Simulation summary

formula; space group; case; functional; result; expt.
InGaSeS; P3m1; -; HSE; calculated E_gap 1.45 eV; -
cubic platinum; No. 225; under biaxial strain of -1% in the (001) plane; PET-OMAD-S (machine-learned potential); average volume per atom 14.9 Å3/atom; unstrained Pt (Fm-3m): volume 15.08 Å³/atom (diffraction)
rhombohedral Be₂Cd₂SeTe₃; No. 160; -; SCAN; average volume per atom 26.8 Å3/atom; -
Li2BrCl; P4/mmm; -; GGA-PBEsol; average volume per atom 18.1 Å3/atom; -
tetragonal O₉SnSr₃Ti₂; No. 123; +1.2% uniaxial deformation along [100]; GGA-PBEsol; m_e* 0.62 m0; -
monoclinic GeHfMg₂O₆; No. 9; -; GGA-PBE; formation energy per atom -2.54 eV atom⁻¹; -
trigonal Mg₆S₃SeTe₂; No. 157; -; HSEsol; calculated lowest direct band-gap energy E_dir 2.707 eV; -
Ti3VO6; Pm; +1% uniaxial strain along [010]; GGA-PBEsol; "density of states within about 0.2 eV of the Fermi energy 0.448 states/eV per atom; spin polarization near E_F -2.25 %; maximum local spin moment 0.241 μ_B; total energy per atom referenced to zero strain 0.824 meV per atom; σ (uniaxial, tension positive) 2.786 GPa"; -
monoclinic Al₃InN₄; No. 8; +1.5% uniaxial deformation along [010]; GGA-PBEsol; average volume per atom 11.7 Å3/atom; -
trigonal HfNbSe₆Zr; No. 156; -; r2SCAN+rVV10; density of states within about 0.2 eV of the Fermi energy 0.298 states/eV per atom; -
seifertite (SiO2); Pbcn; -; r2SCAN0; calculated E_gap 8.69 eV; SiO2 (phase not stated): band gap 9.0 eV (300 K)
tetragonal CoFe₂Ni₈Pd; No. 123; -; GGA-PBE; average volume per atom 11.5 Å3/atom; -